DFT results

[r²SCAN] GaO8RbSe2 (space group P-3): atomic volume = 15.2 Å³/atom
[r²SCAN] Ac2MgO6Ru (space group Fm-3m): atomic volume = 12.7 Å³/atom
[r2SCAN+rVV10] BaGa2Sb2 (space group R-3m): atomic volume = 30.7 Å³/atom [expt.: BaGa2Sb2 (Pnma): volume 29.04 Å³/atom (293 K, diffraction)]
[r2SCAN+rVV10] Sn3S4 (space group R-3m): atomic volume = 23.5 Å³/atom